At the HSE06 level, FePdOTe (space group P4/nmm, #129) (-1.5% [110] uniaxial strain, lateral dimensions fixed) (remark: doubtful: it relaxed to a cell whose proportions differ from the given one's by over 8%) shows a mean density of states in a window of roughly ±0.2 eV centred on EF of 0.278 states/eV per atom, a spin polarisation of the electronic states near the Fermi level of -2.50 %, a largest atomic spin magnetic moment of 3.789 Bohr magnetons, an E_strain of 3.017 meV/atom and a tension-positive uniaxial stress of -3.851 GPa.
According to HSE06, CoC2N2S2 (space group P-1, #2) has a harmonic mean of the directional hole effective masses of 1.349 mₑ and a largest atomic spin magnetic moment of 0.921 Bohr magnetons. Experimentally, CoC2N2S2 (C2/m) has an ordered moment of 3.018 μB (for Co, 1.5 K, powder neutron diffraction).
According to PBEsol, Al8NiZr2 (space group P4/mmm, #123) has a ρ(300 K) of 22.2 μΩ·cm.
At the SevenNet-0 (machine-learned potential) level, GaZn5Zr (space group P4/mmm, #123) (remark: doubtful: it relaxed to a cell whose proportions differ from the given one's by over 8%) shows a volume per atom of 17.7 Å^3/atom.